Calculated properties

GGA-PBEsol predicts that InGaPSb(11-20) surface (space group P3m1, #156) (8.4-Å-thick slab) has an average nearest-neighbor distance of 2.453 Å, a slab thickness between the outermost nuclei of 7.110 Å and a shortest interatomic distance d_min of 2.297 Å.
PBE+D3(BJ) gives Ga2SeS (space group P6_3mc, #186) an average volume per atom of 23 A^3/atom.
HSE06 gives a N_O center in α-quartz GeO2 (space group P3_121, #152) (x_N = 16.7%) (remark: doubtful) a calculated maximum gap around the Fermi energy of 2.967 eV. When undoped GeO2 (hexagonal, quartz type, P3121) is measured, the band gap is 6.6 eV.
PBE0 gives SrBiO2Cl (space group Cmcm) a calculated minimum vertical band gap of 5.328 eV. In experiments on SrBiO2Cl (Cmcm), the band gap is 3.5 eV (powder).
EAM (force field) gives CoCu2Ti (space group P4mm, #99) (remark: doubtful: it relaxed to a cell whose proportions differ from the given one's by over 8%) an average volume per atom of 13 A^3/atom.
GGA-PBEsol predicts that a neutral V_Rb center in CsRb3H4 (space group Pm-3m, #221) (32-atom supercell) has an average outward movement of the atoms coordinating the defect site of 0.242 Å and a displacement d_max of the most displaced host atom of 0.257 Å.
GGA-PBE predicts that a neutral Ga-on-As antisite (next to 3 Ga and 1 In) in InGaPAs (space group P3m1) (32-atom cell, from the pure elements) (remark: doubtful) has an energy of formation of 1.6 eV.
GGA-PBE predicts that Ca2MgPtPd (space group Imm2, #44) has a density of states within about 0.2 eV of the Fermi energy of 0.425 states/eV per atom.
r²SCAN gives hexagonal Na3P(0001) surface (17.5-Å-thick slab) an electron affinity χ of 1.8 eV.
WC+SOC gives Ag3Pd (space group Pm-3m, #221) a calculated energy band gap of 0.0 eV.
GGA-PBE predicts that TaMoN2 (space group Pmm2, #25) has a density of states within about 0.4 eV of the Fermi energy of 0.400 states/eV per atom, a Hill shear modulus of 180.8 GPa, an isotropic Young's modulus in the Voigt–Reuss–Hill (VRH) scheme of 460.4 GPa and a Poisson's ratio from the Hill-averaged bulk and shear moduli of 0.273.
PBE+D3 gives Mg2SnSiN4(100) surface (space group I-4, #82) (7.1-Å-thick slab) a WF of 5.2 eV.
MACE-MPA-0 (machine-learned potential) predicts that the (010) surface of NbTiO4 (space group Cmmm) (10.2 Å film) has a surface energy per unit area of 0.5 J m-2.
GGA-PBEsol gives a sheet of Mo4S6TeSe a mixing energy relative to isostructural Mo2S3Se and Mo2S3Te sheets of 1.914 meV atom⁻¹.
r²SCAN gives a (001) slab of FeB (~8 Å thick) a density of states within about 0.2 eV of the Fermi energy of 0.435 states/eV per atom, a degree of spin polarisation around E_F of -41.29 % and a maximum site-projected spin moment of 2.446 μ_B.
GGA-PBE gives CoGa2 (space group P4/mmm, #123) a formation energy of -0.2 eV/atom.
GGA-PBEsol predicts that ZrTi3Si8 (space group Amm2) has a density of states within about 0.4 eV of the Fermi energy of 0.287 states/eV per atom.
PET-OMat-S (machine-learned potential) gives TiCoNiAl(110) surface (space group P4mm, #99) (4.1-Å-thick slab) a surface energy per unit area of 1.6 J m-2.
GGA-PBEsol predicts that WMoSi4(101) surface (space group P4/mmm, #123) (5.9-Å-thick slab) has a density of states within about 0.2 eV of the Fermi energy of 0.642 states/eV per atom.
GGA-PBEsol predicts that Ta2NbVO10 (space group Pm, #6) (remark: doubtful) has a m_e* of 1.94 m_e.
GGA-PBEsol gives AlSb(110) surface (17.4-Å-thick slab) a surface energy per unit area of 0.6 J m-2.
vdW-DF-cx gives a free-standing 2D crystal of Sc2Te3 (space group R-3m, #166) (number of layers: 2) an electron affinity χ of 4.8 eV.
GGA-PBEsol predicts that a (010) slab of CoMnP2 (thickness t ≈ 10 Å (ordered-cell indices)) (remark: doubtful) has a lattice constant a of 3.010 Å, a lattice constant b of 5.736 Å, an average nearest-neighbor distance of 2.211 Å and an out-of-plane distance between the outermost atoms of 9.363 Å.
r²SCAN gives Sn2Si4C3Ge3 (space group Cm, #8) a density of states within about 0.4 eV of the Fermi energy of 0.183 states/eV per atom.